Computed values

formula & space group & system & theory & remark & result & experimental value \\
\hline
TlGaTe2 & I4/mcm & - & PBE0 & - & computed E$_g$^dir 1.61 eV & - \\
C15 GdFe$_2$ & Fd$\bar{3}$m & - & PBE0 & - & a 7.531 Å & a = 7.43 Å (MgCu2 type, powder, X-ray diffraction) \\
α-Zr & P63/mmc & - & HSEsol & - & Debye temperature 327 K & Debye temperature 291 K (calorimetric, low-temperature limit) \\
sillenite Bi$_{12}$TiO$_{20}$ & - & - & MS2 & - & a 10.155 Å & a = 10.176 Å (γ, bcc sillenite) \\
Rb$_2$Cu$_2$TiS$_4$ & P4$_2$/mcm & - & optB86b-vdW & - & ΔE$_f$ -1.1 eV atom⁻¹ & - \\
rock-salt KCl & Fm-3m & - & SCAN & - & computed E$_g$^dir 5.86 eV & band gap 8.5 eV \\
TmAu$_2$ & I4/mmm & - & BLYP & - & ΔE$_f$ -1.0 eV atom⁻¹ & - \\
tetragonal BaMoO$_4$ & - & - & BEEF-vdW & - & second-order elastic constant C$_{33}$ 72.4 GPa; second-order elastic constant C$_{44}$ 24.7 GPa; second-order elastic constant C$_{66}$ 27.1 GPa & - \\
tolbachite (CuCl$_2$) & - & - & HSE06 & - & computed E$_g$ 3.0 eV & - \\
LiYF4 & I41/a & - & LAK & - & atomic volume 12 Å³/atom & volume 11.93 Å³/atom (diffraction) \\
Na$_2$Zn$_3$(SeO$_3$)$_4$ & C2/c & - & SCAN & - & computed E$_g$^dir 4.11 eV & - \\
YbB$_6$ & Pm$\bar{3}$m & - & PBE+D3 & - & longitudinal sound speed 6.86 km/s; transverse speed of sound 3.81 km/s; Debye temperature 535 K & Debye temperature 763 K \\
B33 HfPt & - & - & r2SCANh & - & ΔE$_f$ -1.3 eV atom⁻¹ & formation enthalpy -226 kJ/mol (experimental value quoted from Gachon et al.) \\
KSbSe$_2$ & P$\bar{1}$ & using the r2SCAN-rVV10 relaxed structure & PBE0 & - & computed E$_g$ 2.7 eV & - \\
spinel Tm$_2$CdS$_4$ & - & - & OFR2 & 4f levels left out & computed E$_g$^dir 1.28 eV & optical gap 2.4 eV (spinel, approximate, optical absorption) \\
Ti$_3$AlC$_2$ MAX phase & - & - & r2SCAN+D3 & - & longitudinal sound speed 9.21 km/s; transverse speed of sound 5.77 km/s; Debye temperature 815 K & longitudinal speed of sound 8880 m/s, or 8.88 km/s (312 MAX phase), transverse speed of sound 5440 m/s (312 MAX phase), Debye temperature 765 K (312 MAX phase, calorimetric) \\